Simulation summary

AlTa$_3$C$_2$ [P6$_3$/mmc], -1.5% biaxial strain in the (0001) plane by GGA-PBE -> cell parameter a 3.055 Å, c-axis length 19.47 Å, density 12.54 g/cm^3, avg. NN distance r$_{NN}$ 2.299 Å, d$_{min}$(Ta–first shell) 2.181 Å, longest Ta–neighbour distance in the first coordination sphere 2.208 Å; vs measured: unstrained AlTa3C2 (P63/mmc): a = 3.09, c = 19.135 Å (293 K, diffraction), density 12.2 g/cm³ (theoretical density from lattice parameters)
cesium hexabromoselenate [Fm-3m], +2.4% uniaxial strain along [111] by GGA-PBEsol -> strain energy per atom 1.026 meV per atom, uniaxial stress (tension positive) 0.427 GPa
Sn$_2$HfS$_5$Se, atomically thin sheet, -1.2% biaxial strain in its plane by PBE0@PBE -> theoretical band gap 2.09 eV
alpha-quartz silica by GW (G0W0 from PBE) -> theoretical band gap 8.83 eV; vs measured: band gap 9.3 eV (quartz, single crystal, 298 K, indirect)
Zn$_3$Hg$_3$SeTe$_5$ [P3m1], +1.5% biaxial strain in the (0001) plane by r²SCAN -> cell parameter a 4.487 Å, c-axis length 21.75 Å, density 6.634 g/cm^3, avg. NN distance r$_{NN}$ 2.690 Å, d$_{min}$(Hg–first shell) 2.674 Å, longest Hg–neighbour distance in the first coordination sphere 2.822 Å
SnRuSr$_2$O$_6$ [P4/mmm] by GGA-PBEsol (remark: not the ground state; doubtful) -> electron spin polarization in an energy window around E$_F$ 2.39 %
ScZnInO4 [R3m] by GGA-PBEsol -> frequency of the lowest Γ-point optical mode (negative values denote imaginary frequencies) 79.98 1/cm
In4AlAs5 [R3m], +4.5% shear strain between [0001] and [1-100] by r²SCAN -> avg. NN distance r$_{NN}$ 2.577 Å, d$_{min}$(As–first shell) 2.451 Å, longest As–neighbour distance in the first coordination sphere 2.658 Å
Sn$_2$RbCsBr$_6$ [P4/mmm] by GGA-PBE -> CBM effective mass 0.14 m_e
rock salt chromium nitride [Fm-3m] by DFT-LDA (remark: not the ground state; doubtful) -> electron spin polarization in an energy window around E$_F$ 13.32 %
CdLi$_2$SiSe$_4$ [I-4] by GGA-PBEsol -> CBM effective mass 0.25 m_e
GaInSe$_2$, atomically thin sheet by SCAN (remark: doubtful) -> electron affinity (EA) 4.36 eV